Simulation summary

formula; symmetry; system; experimental value; theory; remark; result
Ti-Zn-Ga compound TiZnGa2; P4/mmm, #123; (1 1 2) surface plane; -; r2SCAN; -; work function Φ 4.47 eV
technetium silicide TcSi2; I4/mmm, #139; -; -; r2SCAN; -; "theoretical density 6.61 g/cc; formation energy ΔEcp relative to the most competing phases 168 meV per atom; E_coh 5.55 eV atom⁻¹; D(EF) 0.47 per eV per atom"
Hf-Sn compound HfSn2; P6222, #180; -; -; r2SCAN; -; "elastic shear modulus 63 GPa; modulus of elasticity 157 GPa"
Hf2Zr6C5O4; C2/m, #12; -; -; r2SCAN; -; net spin moment 0.00 μB per atom
SbTeSe; P-1, #2; -; -; r2SCAN+D4; -; net spin moment 0.00 μB per atom
Ni4Zn3Te; P4/nmm; -; -; r2SCAN; the magnetic order is undecided; "highest magnetic moment on any atom 0.19 μ_B; magnetic polarization J 0.00 T; absolute spin polarisation at the Fermi level 0.00 %; FM stabilisation energy against the most favourable competing order -1 meV per magnetic atom"
Mg3Sc2Al8Te8S10; P2/m, #10; (0 0 1) surface plane; -; r2SCAN+rVV10; -; "CBM depth below vacuum (semi-local functional) 4.51 eV; ionization potential (semilocal DFT) 5.53 eV"
Hf3Ti3C2N3; Cm; (131) surface; -; r2SCAN; -; E_surf 1.81 J m⁻²
zinc-blende CdS; F-43m; -; volume 24.81 Å³/atom (diffraction); r2SCAN+rVV10; -; volume 25.0 Å3/atom
FeThO3; Pnma; -; -; r2SCAN+U; -; "elastic shear modulus 60 GPa; modulus of elasticity 160 GPa"
Hf2TaSi2; P4/mbm; -; -; PBEsol; -; net spin moment 0.00 μB per atom
LuMgAlO4; Pnma; (101) surface, against: GaN; -; r2SCAN; -; "ionization potential (semilocal DFT) 6.66 eV; CBM depth below vacuum (semi-local functional) 2.24 eV"
Ga3AsS3; Cmc21, #36; -; -; r2SCAN+rVV10; -; "theoretical density 4.07 g/cc; formation energy ΔEcp relative to the most competing phases 20 meV per atom; E_coh 3.74 eV atom⁻¹"
calcium lead selenide Ca3Pb4Se7; R3, #146; -; -; r2SCAN+rVV10; -; calculated band gap 1.89 eV
lead-tin yellow type I (Pb2SnO4); P42/mbc, #135; -; -; r2SCAN; -; "hydrogenic donor binding energy 34.4 meV; effective Bohr radius of a hydrogenic donor 16.3 angstrom; static permittivity εs in the screened Coulomb potential of a point charge 12.8"
V-W-Pb compound VW12Pb; I4/mmm, #139; -; -; r2SCAN; -; calculated band gap 0.00 eV
PbTiGe4O12; P-31m, #162; -; -; r2SCAN+rVV10; -; E_f -1.97 eV atom⁻¹
Ti-Pd-Zn compound TiPd2Zn; Fm-3m, #225; -; -; r2SCAN; -; "elastic shear modulus 35 GPa; modulus of elasticity 97 GPa"
Mo2Os2Ir5Pt; C2/m; -; -; r2SCAN; -; E_f -0.22 eV atom⁻¹
rubidium manganese gallium nitride Rb2MnGaN4; P2/c, #13; -; -; HSE06; -; calculated band gap 1.06 eV
calcium ruthenium germanide CaRu2Ge2; Fddd, #70; -; -; r2SCAN; -; volume 19.5 Å3/atom
Ca4Be3(SeO4)F12; P-4; -; -; HSE06; -; calculated smallest valence-to-conduction band separation at the same k-point 7.37 eV
zirconium diarsenide (ZrAs2); I4/mcm, #140; (1 0 1) surface plane; -; r2SCAN; -; work function Φ 4.43 eV
Mn(SeO3)(SeO4); P-3, #147; -; -; r2SCAN+U+rVV10; -; net spin moment 0.00 μB per atom